Simulation summary

When orthorhombic Ti3C in Immm is calculated with r2SCAN, the volume per atom is 14.6 Å3/atom.

When CuBiS2 in Fdd2 is calculated with MACE-MPA-0+D3(BJ) (machine-learned potential) (remark: doubtful: it relaxed to a cell whose proportions differ from the given one's by over 8%), the volume per atom is 20.7 Å3/atom. In experiments on CuBiS2 (Pnma), the volume is 21.85 Å³/atom (diffraction).

We ran PET-OMat-S (machine-learned potential) on rhombohedral Ta7Mo in R-3m and found that its volume per atom is 17.9 Å3/atom.

We ran r2SCAN on orthorhombic Sc3RhNi2Ge3 in Amm2 and found that its volume per atom is 15.7 Å3/atom.

When GeTe in P4/m is calculated with MS2, the volume per atom is 31.2 Å3/atom. In experiments on GeTe (Fm-3m), the volume is 26.81 Å³/atom (diffraction).

We ran PET-OMat-S (machine-learned potential) on orthorhombic V3Fe4Ga in Pmmm and found that its volume per atom is 11.8 Å3/atom.

We ran PET-OMat-S (machine-learned potential) on AuSnBi in P3m1 and found that its volume per atom is 27.5 Å3/atom.

When Cs3HSe2O8 in C2/m is calculated with PBEsol, the volume per atom is 19.3 Å3/atom. In the lab, Cs3HSe2O8 (P21/m) shows a volume of 18.88 Å³/atom (diffraction).